{"formula": "Bi3SbTe6", "case": "sheet", "xc": "GGA-PBEsol", "unit-cell edge length a [Å]": 4.307, "b [Å]": 7.473, "out-of-plane distance between the outermost atoms [Å]": 7.485}
{"formula": "hexagonal perovskite RbNiCl3", "lab value": "a = 6.93, c = 5.89 Å (20 K, indexing of a neutron Laue pattern)", "xc": "GGA-PBEsol", "remark": "not the ground state", "unit-cell edge length a [Å]": 6.875, "c-axis length [Å]": 5.811, "density [g cm⁻³]": 3.497, "average nearest-neighbor distance [Å]": 2.581, "average distance from Ni to its 6 nearest neighbors [Å]": 2.366}